Relaxed structures from a DFT study of Nb on Bi's site in Bi2Te3 (R-3m)

They can include metastable forms and reference structures, such as a clean host or a free molecule. Learned potentials proposed many of the starting structures, and made any amorphous part.

A periodic cell (Bi19NbTe30, charge +2), relaxed in r2SCAN+rVV10 with forces of up to 0.11 eV/Å left:
50
Lattice="-10.9873 3.8061 0 -2.1975 6.3435 -10.4599 -2.1975 -8.8809 -10.4599" pbc="T T T"
Te -4.412 -2.512 -20.889
Bi -8.772 -0.095 -18.942
Bi -13.163 0.003 -18.859
Te -13.192 2.542 -17.17
Te -10.962 -1.254 -17.119
Te -6.616 -1.313 -17.114
Te -8.772 -2.5 -14.268
Te -4.356 -2.461 -14.297
Te -13.171 -2.489 -14.246
Te -10.941 1.292 -14.21
Te -6.574 1.315 -14.242
Te -13.176 5.114 -14.235
Te -8.793 5.088 -14.222
Bi -6.58 -3.796 -12.571
Bi -13.213 0.008 -12.563
Bi -10.973 -3.799 -12.492
Bi -8.812 0.001 -12.519
Bi -4.409 0.037 -12.491
Bi -6.569 3.802 -12.499
Bi -10.967 3.867 -12.514
Bi -13.171 7.604 -12.499
Te -8.771 -5.068 -10.484
Te -10.999 -1.263 -10.457
Te -4.402 -4.886 -10.36
Te -8.779 2.55 -10.402
Te -4.39 2.538 -10.435
Te -11.003 6.328 -10.42
Te -6.602 6.337 -10.413
Te -6.4 -1.388 -10.342
Te -2.407 -1.337 -10.253
Bi -2.233 -6.429 -8.478
Nb -4.383 -2.562 -8.478
Bi -8.833 -2.482 -8.487
Bi -6.619 1.245 -8.406
Bi -10.985 1.326 -8.425
Bi -2.195 1.263 -8.351
Bi -4.393 5.029 -8.354
Bi -8.786 5.062 -8.345
Te -6.388 -3.7 -6.978
Te -2.433 -3.697 -6.909
Te -4.422 -0.268 -6.817
Te -8.845 -0.031 -6.673
Te -6.601 3.722 -6.632
Te -11.001 3.769 -6.61
Te -2.183 3.778 -6.629
Te -2.188 -1.232 -3.804
Te -4.381 2.544 -3.828
Te -8.772 2.567 -3.779
Bi -2.204 1.274 -2.084
Bi -6.594 1.306 -2.027

A periodic cell (Bi19NbTe30, atomic moments summing to 1.5 μB), relaxed in r2SCAN+rVV10:
50
Lattice="-10.9873 3.8061 0 -2.1975 6.3435 -10.4599 -2.1975 -8.8809 -10.4599" pbc="T T T"
Bi -13.184 0.006 -18.855
Bi -8.79 -0.02 -18.888
Te -10.995 -1.271 -17.114
Te -6.611 -1.298 -17.128
Te -13.198 2.532 -17.137
Te -13.175 -2.493 -14.256
Te -8.772 -2.494 -14.265
Te -4.36 -2.487 -14.28
Te -6.575 1.321 -14.257
Te -10.954 1.303 -14.21
Te -13.16 5.118 -14.231
Te -8.792 5.094 -14.228
Bi -6.576 -3.801 -12.553
Bi -10.986 -3.785 -12.5
Bi -13.18 0.007 -12.512
Bi -8.802 0.02 -12.531
Bi -4.394 0.02 -12.505
Bi -6.599 3.809 -12.477
Bi -10.972 3.869 -12.489
Bi -13.183 7.634 -12.494
Te -2.211 -8.866 -10.453
Te -8.792 -5.068 -10.479
Te -10.986 -1.259 -10.476
Te -6.59 6.333 -10.451
Te -4.424 -4.934 -10.382
Te -6.447 -1.364 -10.386
Te -8.773 2.545 -10.425
Te -4.396 2.526 -10.442
Te -10.991 6.348 -10.434
Te -2.316 -1.308 -10.328
Nb -4.406 -2.541 -8.585
Bi -2.208 -6.348 -8.433
Bi -8.765 -2.536 -8.415
Bi -6.601 1.22 -8.389
Bi -2.216 1.245 -8.369
Bi -11.015 1.273 -8.392
Bi -4.396 5.048 -8.386
Bi -8.787 5.058 -8.378
Te -6.408 -3.741 -6.898
Te -2.416 -3.713 -6.882
Te -4.406 -0.261 -6.804
Te -8.823 -0.054 -6.638
Te -6.599 3.736 -6.647
Te -11.006 3.766 -6.629
Te -2.214 3.778 -6.64
Te -2.192 -1.238 -3.803
Te -4.381 2.547 -3.825
Te -8.769 2.574 -3.783
Bi -2.204 1.267 -2.075
Bi -6.591 1.293 -2.022

A periodic cell (Bi19NbTe30, charge -2), relaxed in r2SCAN+rVV10 with forces of up to 0.15 eV/Å left:
50
Lattice="-10.9873 3.8061 0 -2.1975 6.3435 -10.4599 -2.1975 -8.8809 -10.4599" pbc="T T T"
Bi -8.769 -0.05 -18.925
Bi -13.186 0.001 -18.872
Te -10.978 -1.262 -17.143
Te -6.602 -1.301 -17.14
Te -13.194 2.53 -17.135
Te -8.783 -2.471 -14.262
Te -4.372 -2.499 -14.262
Te -13.142 -2.42 -14.281
Te -10.908 1.297 -14.214
Te -6.541 1.308 -14.232
Te -13.15 5.145 -14.227
Te -8.862 5.057 -14.179
Bi -6.581 -3.854 -12.534
Bi -11.008 -3.758 -12.518
Bi -13.166 0.039 -12.508
Bi -8.774 -0.005 -12.526
Bi -4.378 0.015 -12.493
Bi -11.039 3.795 -12.462
Bi -13.214 7.662 -12.512
Bi -6.657 3.793 -12.426
Te -2.207 -8.869 -10.462
Te -8.804 -5.073 -10.479
Te -10.984 -1.247 -10.477
Te -6.572 6.326 -10.484
Te -4.418 -4.924 -10.402
Te -6.44 -1.36 -10.39
Te -8.812 2.54 -10.394
Te -4.407 2.524 -10.443
Te -11.051 6.346 -10.405
Te -2.37 -1.328 -10.222
Nb -4.443 -2.583 -8.53
Bi -2.171 -6.331 -8.393
Bi -8.769 -2.545 -8.409
Bi -6.607 1.219 -8.364
Bi -4.385 5.032 -8.393
Bi -8.788 5.075 -8.401
Bi -11.015 1.276 -8.344
Bi -2.234 1.266 -8.316
Te -6.382 -3.789 -6.924
Te -2.526 -3.69 -6.898
Te -4.441 -0.414 -6.827
Te -6.599 3.742 -6.652
Te -8.829 -0.066 -6.634
Te -11.012 3.777 -6.624
Te -2.227 3.771 -6.61
Te -2.256 -1.2 -3.798
Te -4.395 2.51 -3.811
Te -8.76 2.586 -3.783
Bi -2.22 1.272 -2.064
Bi -6.658 1.253 -1.975

A periodic cell (Bi19NbTe30, charge -2, atomic moments summing to 1.5 μB), relaxed in r2SCAN+rVV10 with forces of up to 0.13 eV/Å left:
50
Lattice="-10.9873 3.8061 0 -2.1975 6.3435 -10.4599 -2.1975 -8.8809 -10.4599" pbc="T T T"
Bi -13.173 0.012 -18.877
Bi -8.762 0.001 -18.904
Te -10.974 -1.251 -17.135
Te -6.605 -1.303 -17.14
Te -13.175 2.528 -17.136
Te -13.164 -2.463 -14.263
Te -8.763 -2.481 -14.264
Te -4.365 -2.495 -14.265
Te -6.568 1.32 -14.272
Te -10.922 1.299 -14.218
Te -13.148 5.118 -14.218
Te -8.818 5.07 -14.218
Bi -10.994 -3.759 -12.514
Bi -6.585 -3.824 -12.522
Bi -13.17 0.013 -12.509
Bi -8.769 0.026 -12.543
Bi -4.383 0.014 -12.526
Bi -10.982 3.822 -12.466
Bi -6.628 3.795 -12.458
Bi -13.211 7.658 -12.502
Te -8.798 -5.079 -10.483
Te -10.979 -1.243 -10.479
Te -6.585 6.322 -10.478
Te -4.388 -4.94 -10.418
Te -6.452 -1.35 -10.394
Te -8.79 2.544 -10.421
Te -4.405 2.526 -10.447
Te -11.025 6.353 -10.42
Te -2.321 -1.286 -10.33
Nb -4.391 -2.562 -8.565
Bi -2.17 -6.334 -8.394
Bi -8.747 -2.531 -8.439
Bi -6.591 1.215 -8.361
Bi -11.032 1.267 -8.368
Bi -4.388 5.043 -8.404
Bi -8.785 5.075 -8.394
Bi -2.228 1.254 -8.335
Te -6.413 -3.749 -6.917
Te -2.416 -3.726 -6.854
Te -4.425 -0.306 -6.81
Te -8.823 -0.057 -6.649
Te -11.008 3.78 -6.636
Te -6.601 3.755 -6.647
Te -2.222 3.784 -6.631
Te -2.218 -1.212 -3.802
Te -4.397 2.53 -3.807
Te -8.77 2.586 -3.786
Bi -2.222 1.267 -2.058
Bi -6.637 1.256 -2.009
Te -0.006 0.01 -0.015

A periodic cell (Bi19NbTe30, charge -4), relaxed in r2SCAN+rVV10:
50
Lattice="-10.9873 3.8061 0 -2.1975 6.3435 -10.4599 -2.1975 -8.8809 -10.4599" pbc="T T T"
Bi -8.661 0.102 -18.935
Bi -13.17 -0.019 -18.774
Te -13.06 2.574 -17.153
Te -6.566 -1.308 -17.149
Te -10.886 -1.202 -17.111
Te -13.115 -2.699 -14.393
Te -4.372 -2.541 -14.438
Te -6.797 1.44 -14.291
Te -13.101 5.188 -14.282
Te -8.713 -2.452 -14.19
Te -10.882 1.325 -14.247
Te -8.767 5.145 -14.145
Bi -4.403 0.03 -12.773
Bi -13.142 -0.082 -12.727
Bi -10.963 -3.759 -12.472
Bi -6.509 -3.756 -12.462
Bi -8.794 0.083 -12.48
Bi -10.932 3.873 -12.463
Bi -13.2 7.63 -12.432
Bi -6.657 3.803 -12.328
Te -2.424 -1.394 -11.007
Te -8.716 -5.021 -10.481
Te -11.031 -1.21 -10.485
Te -4.375 2.469 -10.468
Te -8.854 2.574 -10.369
Te -10.99 6.342 -10.421
Te -6.538 6.351 -10.408
Te -13.148 10.129 -10.445
Te -4.242 -4.769 -10.331
Te -6.249 -1.251 -10.337
Nb -3.851 -2.221 -8.591
Bi -8.634 -2.367 -8.462
Bi -2.137 -6.396 -8.381
Bi -2.5 0.479 -8.379
Bi -11.807 1.377 -8.361
Bi -4.297 4.947 -8.358
Bi -8.871 5.042 -8.254
Bi -6.652 1.264 -8.249
Te -6.207 -3.566 -7.128
Te -8.812 -0.018 -6.66
Te -2.114 3.751 -6.674
Te -2.564 -3.902 -6.637
Te -4.565 -0.325 -6.559
Te -6.567 3.787 -6.573
Te -10.948 3.787 -6.47
Te -2.223 -1.229 -3.725
Te -8.726 2.562 -3.716
Te -4.333 2.598 -3.736
Bi -2.17 1.269 -2.075
Bi -6.604 1.28 -1.902

A periodic cell (Bi19NbTe30, charge -3, atomic moments summing to 0.7 μB), relaxed in r2SCAN+rVV10 with forces of up to 0.24 eV/Å left:
50
Lattice="-10.9873 3.8061 0 -2.1975 6.3435 -10.4599 -2.1975 -8.8809 -10.4599" pbc="T T T"
Te -15.349 1.266 -20.885
Bi -8.678 0.089 -18.94
Bi -13.174 -0.003 -18.758
Te -6.575 -1.304 -17.157
Te -13.061 2.595 -17.15
Te -10.896 -1.221 -17.114
Te -13.11 -2.705 -14.398
Te -4.369 -2.511 -14.434
Te -6.806 1.436 -14.317
Te -13.079 5.188 -14.282
Te -8.719 -2.46 -14.205
Te -10.874 1.353 -14.24
Te -8.755 5.136 -14.151
Bi -4.417 0.037 -12.759
Bi -13.137 -0.06 -12.734
Bi -10.96 -3.766 -12.48
Bi -6.511 -3.757 -12.474
Bi -8.798 0.08 -12.495
Bi -10.933 3.919 -12.441
Bi -13.19 7.606 -12.427
Bi -6.648 3.786 -12.339
Te -2.437 -1.4 -10.972
Te -8.716 -5.021 -10.488
Te -11.039 -1.195 -10.493
Te -6.262 -1.251 -10.359
Te -4.36 2.465 -10.45
Te -8.841 2.561 -10.363
Te -10.982 6.345 -10.405
Te -6.537 6.339 -10.408
Te -4.253 -4.807 -10.348
Nb -3.925 -2.262 -8.593
Bi -8.656 -2.373 -8.469
Bi -2.154 -6.377 -8.415
Bi -2.449 0.523 -8.348
Bi -6.659 1.24 -8.29
Bi -11.765 1.374 -8.345
Bi -8.85 5.037 -8.285
Bi -4.304 4.954 -8.34
Te -6.24 -3.574 -7.09
Te -8.8 -0.028 -6.656
Te -2.113 3.761 -6.658
Te -2.537 -3.893 -6.614
Te -4.555 -0.264 -6.561
Te -6.574 3.771 -6.576
Te -10.996 3.758 -6.465
Te -2.219 -1.243 -3.731
Te -8.723 2.552 -3.709
Te -4.325 2.591 -3.749
Bi -2.149 1.263 -2.08
Bi -6.578 1.286 -1.908

A periodic cell (Bi19NbTe30, charge -1, atomic moments summing to 2.1 μB), relaxed in r2SCAN+rVV10 with forces of up to 0.10 eV/Å left:
50
Lattice="-10.9873 3.8061 0 -2.1975 6.3435 -10.4599 -2.1975 -8.8809 -10.4599" pbc="T T T"
Bi -13.188 0.005 -18.862
Bi -8.786 -0.008 -18.878
Te -11 -1.277 -17.119
Te -6.606 -1.294 -17.13
Te -13.184 2.525 -17.131
Te -13.173 -2.493 -14.253
Te -8.771 -2.474 -14.266
Te -4.36 -2.486 -14.269
Te -6.574 1.328 -14.276
Te -10.956 1.297 -14.208
Te -13.157 5.115 -14.229
Te -8.801 5.081 -14.241
Bi -10.983 -3.782 -12.505
Bi -6.572 -3.795 -12.529
Bi -13.175 0.007 -12.494
Bi -8.783 0.026 -12.534
Bi -4.394 0.021 -12.507
Bi -10.973 3.845 -12.481
Bi -6.61 3.813 -12.475
Bi -13.198 7.64 -12.493
Te -8.789 -5.079 -10.483
Te -10.982 -1.255 -10.482
Te -6.595 6.326 -10.463
Te -4.416 -4.948 -10.392
Te -6.458 -1.35 -10.388
Te -4.402 2.531 -10.444
Te -8.782 2.552 -10.435
Te -10.991 6.355 -10.442
Te -2.314 -1.295 -10.345
Nb -4.394 -2.56 -8.557
Bi -2.185 -6.331 -8.406
Bi -8.753 -2.541 -8.419
Bi -6.591 1.225 -8.368
Bi -2.226 1.241 -8.359
Bi -11.023 1.259 -8.391
Bi -8.795 5.054 -8.391
Bi -4.394 5.054 -8.394
Te -6.422 -3.749 -6.895
Te -2.392 -3.732 -6.856
Te -4.415 -0.259 -6.818
Te -8.824 -0.059 -6.646
Te -11.015 3.762 -6.632
Te -6.599 3.753 -6.638
Te -2.218 3.782 -6.64
Te -2.203 -1.225 -3.803
Te -4.379 2.543 -3.823
Te -8.77 2.578 -3.791
Bi -2.213 1.28 -2.067
Bi -6.6 1.281 -2.034
Te -0.007 0.003 -0.015

A periodic cell (Bi19NbTe30, charge +1, atomic moments summing to 0.8 μB), relaxed in r2SCAN+rVV10 with forces of up to 0.10 eV/Å left:
50
Lattice="-10.9873 3.8061 0 -2.1975 6.3435 -10.4599 -2.1975 -8.8809 -10.4599" pbc="T T T"
Te -4.419 -2.515 -20.899
Bi -13.178 0.006 -18.859
Bi -8.776 -0.039 -18.91
Te -10.978 -1.262 -17.126
Te -6.617 -1.305 -17.117
Te -13.209 2.529 -17.143
Te -8.781 -2.496 -14.267
Te -4.37 -2.475 -14.286
Te -13.183 -2.493 -14.249
Te -10.957 1.298 -14.22
Te -6.586 1.327 -14.247
Te -13.176 5.117 -14.235
Te -8.797 5.096 -14.215
Bi -6.588 -3.794 -12.57
Bi -10.986 -3.789 -12.487
Bi -13.188 -0.007 -12.543
Bi -8.817 0.019 -12.527
Bi -4.415 0.027 -12.494
Bi -6.6 3.797 -12.466
Bi -10.977 3.869 -12.513
Bi -13.189 7.615 -12.496
Te -8.793 -5.065 -10.475
Te -11.002 -1.258 -10.475
Te -4.414 -4.9 -10.375
Te -6.441 -1.38 -10.37
Te -8.785 2.545 -10.419
Te -4.404 2.526 -10.43
Te -11.01 6.331 -10.421
Te -6.602 6.35 -10.424
Te -2.373 -1.33 -10.275
Nb -4.406 -2.525 -8.555
Bi -2.219 -6.384 -8.458
Bi -8.791 -2.524 -8.421
Bi -6.64 1.233 -8.404
Bi -2.209 1.246 -8.351
Bi -11.02 1.273 -8.38
Bi -4.403 5.043 -8.367
Bi -8.796 5.053 -8.362
Te -6.402 -3.715 -6.913
Te -2.445 -3.716 -6.904
Te -4.436 -0.265 -6.814
Te -8.839 -0.053 -6.632
Te -6.61 3.723 -6.638
Te -11.005 3.765 -6.612
Te -2.201 3.774 -6.637
Te -2.203 -1.244 -3.796
Te -4.39 2.541 -3.823
Te -8.78 2.568 -3.773
Bi -2.216 1.257 -2.075
Bi -6.601 1.308 -2.017

A periodic cell (Bi37NbTe57, charge +2), relaxed in r2SCAN+rVV10:
95
Lattice="-4.3949 10.1496 -10.4599 -15.3822 3.8061 0 -4.3949 12.687 10.4599" pbc="T T T"
Bi -17.599 12.676 -8.437
Bi -13.226 12.664 -8.441
Bi -8.814 12.652 -8.425
Te -13.172 15.209 -6.762
Te -4.396 7.609 -6.734
Te -15.39 11.4 -6.741
Te -11.006 11.408 -6.729
Te -6.595 11.401 -6.732
Te -17.577 15.216 -6.742
Te -8.788 15.195 -6.747
Te -13.185 17.767 -3.779
Te -10.989 6.362 -3.73
Te -6.594 6.365 -3.724
Te -17.58 10.168 -3.731
Te -13.169 10.152 -3.721
Te -8.784 10.161 -3.72
Te -4.403 10.164 -3.743
Te -15.371 13.96 -3.727
Te -10.965 13.957 -3.696
Te -6.584 13.966 -3.724
Te -17.591 17.768 -3.728
Te -8.789 17.777 -3.746
Bi -6.592 8.889 -2.053
Bi -17.568 12.696 -2.063
Bi -13.18 5.088 -2.045
Bi -8.795 5.091 -2.021
Bi -4.388 5.075 -2.045
Bi -15.362 8.89 -2.035
Bi -10.968 8.875 -2.011
Bi -13.186 12.667 -2.012
Bi -8.791 12.71 -2.045
Bi -19.772 16.511 -2.048
Bi -15.38 16.509 -2.039
Bi -10.961 16.545 -2.038
Bi -6.567 16.516 -2.021
Bi -17.593 20.325 -2.022
Bi -13.158 20.324 -2.043
Bi -8.756 20.315 -2.037
Te -10.991 3.814 -0.006
Te -6.59 3.841 0.018
Te -2.204 3.826 0.012
Te -13.189 7.611 -0.009
Te -8.781 7.621 0.006
Te -15.393 11.416 -0.02
Te -10.959 11.418 0.026
Te -13.19 15.215 0.023
Te -8.792 15.211 0.021
Te -19.79 19.033 -0.011
Te -15.396 19.037 0.011
Te -10.998 19.031 -0.002
Te -21.989 22.838 -0.01
Te -17.592 22.839 -0.011
Te -13.197 22.833 -0.005
Te -4.41 7.857 0.134
Te -17.748 15.133 0.114
Te -6.402 11.292 0.151
Nb -4.43 10.131 1.909
Bi -15.4 6.32 2.03
Bi -11.012 6.339 2.008
Bi -6.603 6.291 2
Bi -17.638 10.089 1.962
Bi -13.237 10.154 2.01
Bi -8.837 10.151 2.019
Bi -6.649 13.948 1.995
Bi -15.358 14.006 1.973
Bi -17.542 17.779 1.977
Bi -13.18 17.778 2.046
Bi -8.812 17.766 2.033
Bi -19.801 21.547 2.018
Bi -15.397 21.574 2.036
Bi -11.006 21.561 2.031
Bi -11.012 13.959 2.062
Te -17.832 12.827 3.448
Te -6.376 9 3.548
Te -19.777 16.228 3.464
Te -15.435 8.894 3.685
Te -11.01 8.895 3.704
Te -13.234 12.687 3.72
Te -8.8 12.687 3.732
Te -15.384 16.5 3.713
Te -10.992 16.503 3.749
Te -6.604 16.46 3.707
Te -17.594 20.273 3.712
Te -13.196 20.305 3.736
Te -15.395 11.437 6.733
Te -10.993 11.438 6.734
Te -6.592 11.437 6.706
Te -17.598 15.229 6.708
Te -13.189 15.248 6.735
Te -19.786 19.032 6.715
Te -8.805 15.275 6.757
Bi -11 13.946 8.437
Bi -6.562 13.947 8.411
Bi -15.378 13.98 8.42
Te -4.405 12.692 10.452

A periodic cell (Bi37NbTe57, atomic moments summing to 1.5 μB), relaxed in r2SCAN+rVV10:
95
Lattice="-4.3949 10.1496 -10.4599 -15.3822 3.8061 0 -4.3949 12.687 10.4599" pbc="T T T"
Bi -17.597 12.679 -8.436
Bi -13.202 12.675 -8.441
Bi -8.8 12.679 -8.438
Te -13.172 15.215 -6.754
Te -4.397 7.603 -6.738
Te -15.385 11.413 -6.74
Te -10.989 11.414 -6.737
Te -6.597 11.407 -6.738
Te -17.582 15.219 -6.741
Te -8.781 15.213 -6.737
Te -13.189 17.752 -3.758
Te -10.988 6.36 -3.725
Te -6.588 6.36 -3.716
Te -17.587 10.169 -3.718
Te -13.184 10.167 -3.721
Te -8.782 10.166 -3.716
Te -4.397 10.162 -3.733
Te -10.947 13.946 -3.694
Te -15.38 13.966 -3.709
Te -6.592 13.968 -3.719
Te -17.577 17.772 -3.707
Te -8.786 17.772 -3.722
Bi -13.182 5.079 -2.038
Bi -8.786 5.09 -2.021
Bi -4.389 5.098 -2.011
Bi -15.366 8.888 -2.027
Bi -10.975 8.892 -2.019
Bi -6.581 8.899 -2.028
Bi -17.562 12.697 -2.041
Bi -13.16 12.69 -1.999
Bi -8.765 12.696 -2.011
Bi -19.776 16.507 -2.031
Bi -15.376 16.499 -2.002
Bi -10.973 16.502 -2.012
Bi -6.584 16.508 -2.017
Bi -17.58 20.314 -2.021
Bi -13.174 20.3 -2.028
Bi -8.787 20.31 -2.033
Te -0.005 0.004 0.001
Te -10.991 3.808 -0.003
Te -6.594 3.824 0.008
Te -2.2 3.814 -0.001
Te -13.187 7.611 -0.007
Te -8.785 7.618 0
Te -15.38 11.42 -0.009
Te -10.977 11.419 0.003
Te -13.175 15.222 0.006
Te -8.788 15.218 0.012
Te -19.779 19.031 0.003
Te -15.397 19.037 0.016
Te -10.989 19.025 0.007
Te -21.981 22.838 0
Te -17.585 22.836 0.002
Te -13.194 22.827 0
Te -4.394 7.779 0.104
Te -6.463 11.336 0.093
Te -17.705 15.152 0.091
Nb -4.403 10.138 1.824
Bi -15.399 6.341 2.026
Bi -10.999 6.337 2.017
Bi -6.588 6.347 2.035
Bi -13.194 10.144 2.022
Bi -8.781 10.141 2.045
Bi -17.591 10.164 2.031
Bi -11.006 13.94 2.039
Bi -6.591 13.923 2.035
Bi -17.607 17.74 2.036
Bi -13.207 17.744 2.031
Bi -8.802 17.742 2.033
Bi -19.796 21.553 2.028
Bi -15.399 21.56 2.036
Bi -11.006 21.554 2.024
Bi -15.416 13.933 2.051
Te -17.787 12.793 3.528
Te -19.782 16.228 3.539
Te -6.391 8.987 3.561
Te -15.387 8.887 3.719
Te -10.984 8.873 3.714
Te -13.198 12.666 3.736
Te -8.788 12.678 3.737
Te -15.394 16.478 3.733
Te -10.995 16.483 3.73
Te -6.586 16.466 3.731
Te -17.592 20.277 3.727
Te -13.19 20.284 3.728
Te -15.393 11.43 6.74
Te -10.984 11.435 6.744
Te -6.605 11.438 6.733
Te -17.593 15.227 6.723
Te -13.187 15.236 6.742
Te -19.789 19.03 6.728
Te -8.798 15.28 6.766
Bi -15.385 13.966 8.429
Bi -10.99 13.966 8.449
Bi -6.581 13.973 8.448

A periodic cell (Bi37NbTe57, charge -1, atomic moments summing to 2.1 μB), relaxed in r2SCAN+rVV10:
95
Lattice="-4.3949 10.1496 -10.4599 -15.3822 3.8061 0 -4.3949 12.687 10.4599" pbc="T T T"
Bi -17.593 12.682 -8.435
Bi -13.193 12.684 -8.443
Bi -8.802 12.688 -8.445
Te -4.397 7.602 -6.737
Te -15.381 11.418 -6.737
Te -10.985 11.419 -6.741
Te -6.599 11.412 -6.743
Te -17.579 15.221 -6.74
Te -13.178 15.221 -6.749
Te -8.785 15.222 -6.735
Te -13.193 17.748 -3.757
Te -10.985 6.36 -3.724
Te -6.584 6.355 -3.712
Te -17.588 10.164 -3.715
Te -13.184 10.169 -3.721
Te -8.782 10.171 -3.713
Te -4.391 10.171 -3.727
Te -10.939 13.943 -3.696
Te -15.38 13.971 -3.702
Te -6.592 13.968 -3.714
Te -17.579 17.769 -3.702
Te -8.789 17.776 -3.727
Bi -13.181 5.08 -2.037
Bi -8.775 5.088 -2.023
Bi -4.381 5.121 -1.992
Bi -15.37 8.889 -2.03
Bi -10.97 8.897 -2.021
Bi -6.567 8.903 -2.015
Bi -17.568 12.7 -2.018
Bi -13.158 12.695 -2.004
Bi -8.753 12.688 -1.998
Bi -19.77 16.503 -2.015
Bi -15.387 16.49 -1.989
Bi -10.975 16.493 -2.014
Bi -6.586 16.507 -2.017
Bi -17.572 20.313 -2.021
Bi -13.19 20.287 -2.033
Bi -8.797 20.311 -2.038
Te -0.002 0.004 0
Te -10.991 3.807 -0.003
Te -6.597 3.81 -0.005
Te -2.196 3.806 -0.007
Te -13.186 7.61 -0.008
Te -8.784 7.615 -0.004
Te -15.379 11.421 -0.01
Te -10.977 11.417 0.001
Te -13.171 15.225 0.004
Te -8.792 15.225 0.007
Te -19.779 19.037 0.007
Te -15.384 19.046 0.005
Te -10.987 19.029 0.004
Te -21.98 22.842 0.002
Te -17.583 22.837 0.002
Te -13.188 22.828 -0.001
Te -4.399 7.758 0.083
Te -6.474 11.34 0.084
Te -17.692 15.163 0.085
Nb -4.401 10.142 1.876
Bi -15.396 6.343 2.024
Bi -10.991 6.34 2.017
Bi -13.191 10.146 2.019
Bi -17.594 10.178 2.04
Bi -10.997 13.939 2.031
Bi -13.217 17.743 2.023
Bi -8.802 17.741 2.029
Bi -19.794 21.557 2.029
Bi -15.405 21.556 2.031
Bi -11.005 21.554 2.021
Bi -6.594 6.368 2.052
Bi -8.762 10.129 2.056
Bi -15.424 13.93 2.055
Bi -6.576 13.918 2.061
Bi -17.626 17.742 2.065
Te -17.773 12.787 3.544
Te -6.403 8.973 3.584
Te -19.778 16.254 3.555
Te -15.385 8.888 3.717
Te -10.982 8.874 3.711
Te -13.193 12.668 3.728
Te -8.785 12.671 3.741
Te -15.396 16.477 3.734
Te -10.996 16.481 3.723
Te -6.585 16.472 3.736
Te -17.595 20.295 3.741
Te -13.19 20.284 3.723
Te -15.392 11.43 6.741
Te -10.988 11.433 6.738
Te -6.606 11.434 6.733
Te -17.588 15.229 6.724
Te -13.187 15.233 6.74
Te -19.782 19.03 6.728
Te -8.793 15.286 6.769
Bi -15.383 13.964 8.428
Bi -10.978 13.978 8.448
Bi -6.585 13.975 8.445

A periodic cell (Bi37NbTe57, charge +1, atomic moments summing to 0.8 μB), relaxed in r2SCAN+rVV10:
95
Lattice="-4.3949 10.1496 -10.4599 -15.3822 3.8061 0 -4.3949 12.687 10.4599" pbc="T T T"
Bi -17.596 12.68 -8.441
Bi -13.207 12.672 -8.442
Bi -8.803 12.665 -8.438
Te -13.169 15.214 -6.759
Te -4.395 7.61 -6.737
Te -15.387 11.412 -6.742
Te -10.991 11.413 -6.737
Te -6.592 11.406 -6.74
Te -17.576 15.221 -6.747
Te -8.782 15.201 -6.746
Te -13.191 17.755 -3.765
Te -10.993 6.357 -3.733
Te -6.589 6.363 -3.726
Te -17.583 10.17 -3.721
Te -13.181 10.165 -3.73
Te -8.782 10.161 -3.723
Te -4.398 10.167 -3.741
Te -15.377 13.965 -3.723
Te -10.949 13.951 -3.696
Te -6.589 13.967 -3.721
Te -17.577 17.775 -3.715
Te -8.787 17.779 -3.731
Bi -6.585 8.89 -2.053
Bi -17.563 12.7 -2.053
Bi -13.184 5.082 -2.044
Bi -8.793 5.09 -2.026
Bi -4.388 5.094 -2.022
Bi -15.36 8.893 -2.031
Bi -10.977 8.885 -2.024
Bi -13.171 12.685 -2.012
Bi -8.776 12.698 -2.026
Bi -19.772 16.516 -2.041
Bi -15.381 16.501 -2.016
Bi -10.973 16.519 -2.026
Bi -6.581 16.512 -2.019
Bi -17.586 20.321 -2.023
Bi -13.176 20.309 -2.032
Bi -8.782 20.311 -2.032
Te -0.008 0.006 -0.004
Te -10.989 3.811 -0.008
Te -6.592 3.827 0.006
Te -2.199 3.821 0.002
Te -13.185 7.612 -0.011
Te -8.785 7.623 -0.003
Te -15.384 11.427 -0.015
Te -10.974 11.417 0.003
Te -13.177 15.218 0.008
Te -8.783 15.211 0.019
Te -19.781 19.034 0
Te -15.403 19.035 0.015
Te -10.997 19.026 0.005
Te -21.984 22.838 -0.005
Te -17.587 22.838 -0.002
Te -13.195 22.827 -0.005
Te -4.405 7.817 0.112
Te -6.428 11.308 0.106
Te -17.732 15.141 0.108
Nb -4.42 10.146 1.861
Bi -15.394 6.331 2.023
Bi -11 6.337 2.008
Bi -6.592 6.319 2.014
Bi -17.613 10.127 1.987
Bi -13.211 10.149 2.009
Bi -8.806 10.152 2.035
Bi -11.012 13.946 2.046
Bi -6.616 13.929 2.009
Bi -15.393 13.973 2.025
Bi -17.579 17.755 2.019
Bi -13.198 17.756 2.04
Bi -8.808 17.759 2.03
Bi -19.796 21.557 2.021
Bi -15.395 21.565 2.035
Bi -11.004 21.558 2.024
Te -6.396 8.991 3.54
Te -17.81 12.812 3.473
Te -19.779 16.218 3.519
Te -15.411 8.894 3.697
Te -10.994 8.887 3.704
Te -13.215 12.676 3.728
Te -8.794 12.684 3.737
Te -15.39 16.49 3.739
Te -10.993 16.493 3.734
Te -6.598 16.456 3.709
Te -17.593 20.277 3.72
Te -13.189 20.291 3.732
Te -15.395 11.43 6.735
Te -10.988 11.436 6.737
Te -6.608 11.436 6.722
Te -17.601 15.224 6.718
Te -13.19 15.238 6.736
Te -19.792 19.033 6.724
Te -8.799 15.284 6.763
Bi -15.385 13.969 8.423
Bi -10.993 13.961 8.439
Bi -6.578 13.959 8.429
